ordered In$_{0.5}$Ga$_{0.5}$S$_{0.5}$Se$_{0.5}$, free-standing 2D crystal, +0.75% equibiaxial in-plane strain; DFT-r2SCAN; calculated lowest direct bandgap 2.611 eV
ordered Hf$_{0.25}$Zr$_{0.75}$Sb$_{0.5}$As$_{0.5}$ (P3m1, trigonal); SevenNet-0 (machine-learned potential); shear modulus (VRH average) 25.68 GPa; aggregate Young's modulus Y (VRH) 70.70 GPa; C11 108.7 GPa; C12 77.28 GPa; C13 94.05 GPa; C33 137.0 GPa
Pt$_3$PdSe$_8$ (R-3, rhombohedral), (0001) biaxial strain, ε = +2.4%; DFT-HSE06 (remark: doubtful: the cells may differ in a second way, such as a distortion that only some of them made, so their differences needn't come from the stated change); volume 20 Å^3/atom
MgGeIn$_2$Sb$_2$O$_8$ (Cm, monoclinic), cell parameters taken from MgGeAl$_2$In$_2$O$_8$; DFT-HSE06; calculated lowest direct bandgap 2.443 eV
Zn$_2$Hg$_4$CdBeTe$_8$ (Cm, monoclinic), at 1 GPa; HLE17; calculated lowest direct bandgap 0.529 eV
Cd2Hg2STe3 (P3m1), -0.5% biaxial strain in the (0001) plane; rMS-RPBEl; volume 33 Å^3/atom
VZrHf$_2$N$_4$ (Pmmm, orthorhombic), at 12 GPa; DFT-PBEsol (remark: doubtful: the cells may be in different spin or electronic states, so their differences needn't come from the stated change); average DOS within approximately ±0.2 eV of the Fermi level 0.463 states/eV per atom; highest spin moment of any atom 0.008 μ_B
α-CO (P2$_1$3, cubic), -1.2% strain applied along the [001] axis; HSE06+D3 (remark: doubtful: the cells may differ in a second way, such as a distortion that only some of them made, so their differences needn't come from the stated change); calculated band gap E$_g$ 7.9 eV
ε-Ti2N (P42/mnm), -1.2% biaxial strain in the (110) plane; r2SCAN+rVV10; average DOS within approximately ±0.2 eV of the Fermi level 0.443 states/eV per atom
SnHgSTe (P2/m, monoclinic), cell parameters taken from PbSnSTe; AM05; average DOS within approximately ±0.2 eV of the Fermi level 0.311 states/eV per atom
Sn$_4$La$_5$ (C2/m, monoclinic); DFT-HSE06 (remark: doubtful: it includes the strain energy of another functional's geometry); formation energy from the elements -0.9 eV per atom
4H-ZnS (P6$_3$mc, hexagonal), (11-20) biaxial strain, ε = -0.5%; GW (G0W0@r2SCAN); calculated band gap E$_g$ 3.5 eV [experiment: unstrained ZnS (4H, P63mc): band gap = 3.85 eV]
BaP2O4H4 (Ccce); r2SCAN+D3(BJ); unit cell dimension a 6.257 angstrom; length of lattice vector b 14.89 angstrom; lattice parameter c 6.116 angstrom; mass density 3.117 g/cm3; ⟨d$_{NN}$⟩ 1.567 angstrom; shortest P–neighbor distance in the first coordination shell 1.403 angstrom [experiment: a = 6.239, b = 15.584, c = 6.173 Å (296 K, diffraction, on the paper's own axes); BaP2O4H4 (phase not stated): density = 2.9 g/cm³ (powder)]
C12H8AgN5O3 (C2); rVV10; formation energy from the elements -0.1 eV per atom
MoLa$_2$O$_6$ (I-42m, tetragonal), at 12 GPa; DFT-PBEsol; 50th-percentile optical transition energy 7.757 eV
Al$_2$Ca$_2$Se$_5$ (P-3m1, trigonal); rSCAN; orientationally averaged effective hole mass (harmonic average) 0.610 m₀
Ag$_4$Mo (I4/m, tetragonal); DFT (LDA) (remark: doubtful: the run may have ended in a false, metastable or unconverged electronic or spin state); average DOS within approximately ±0.2 eV of the Fermi level 1.361 states/eV per atom; highest spin moment of any atom 0.001 μ_B
NiLa$_2$S$_4$ (Fmmm, orthorhombic); DFT (LDA); magnetic moment 0.0 μ_B/atom
Ni$_2$Pt$_2$CoMn (P2/m, monoclinic); DFT (LDA); magnetic moment 1.0 μ_B/atom
RuLaSi$_2$ (Cmcm, orthorhombic); DFT-PBEsol; calculated band gap E$_g$ 0.0 eV
Sn$_3$TaSSe$_7$ (P3m1, trigonal); DFT (LDA); average DOS within approximately ±0.4 eV of the Fermi level 0.220 states/eV per atom
TiIn7 (Fm-3m); DFT-PBEsol (remark: doubtful); shear modulus (VRH average) 6.68 GPa; aggregate Young's modulus Y (VRH) 19.30 GPa; C44 4.41 GPa; ν$_{VRH}$ 0.444; speed of sound (longitudinal, polycrystalline) 2.958 km s⁻¹; aggregate shear-wave velocity V$_S$ 0.936 km s⁻¹
Ni$_4$Rh$_3$PdAs$_2$P$_2$ (P1, triclinic); SevenNet-l3i5 (machine-learned potential); formation energy from the elements -0.5 eV per atom
V2MoO8 (C2/m); DFT-PBEsol; formation energy from the elements -2.2 eV per atom
Mg2TiPb (P4/mmm); MACE-MPA-0 (machine-learned potential); C44 40.42 GPa; ν$_{VRH}$ 0.263; speed of sound (longitudinal, polycrystalline) 3.963 km s⁻¹; aggregate shear-wave velocity V$_S$ 2.247 km s⁻¹; Debye characteristic temperature from elastic data 270.2 K
Mn$_2$UGe$_2$ (I4/mmm, tetragonal), (001) biaxial strain, ε = +3.6%; DFT-HSE06; magnetic moment 2.2 μ_B/atom [experiment: Mn2UGe2 (I4/mmm): net moment = 1.2 μB/atom (roughly, at a low temperature, by pulsed-field magnetisation, on a single crystal)]
C$_9$H$_8$BrNTe (P-1, triclinic); rVV10; formation energy from the elements 0.0 eV per atom
BiInRb$_2$Cl$_6$ (R3, rhombohedral); DFT-PBEsol; volume 34 Å^3/atom
Hf$_2$Ru$_2$C$_3$ (C2/m, monoclinic); DFT-r2SCAN; formation energy from the elements -0.5 eV per atom
CrVTi$_3$N$_5$ (R3m, rhombohedral), (0001) biaxial strain, ε = +2%; DFT-PBEsol; strain perpendicular to the (0001) plane -1.604 %
CuAl5 (P-3m1); MS0; volume 15 Å^3/atom
PtRhNiAl3 (P4mm), +1.2% uniaxial strain along [110]; HISS+SOC; calculated band gap E$_g$ 0.0 eV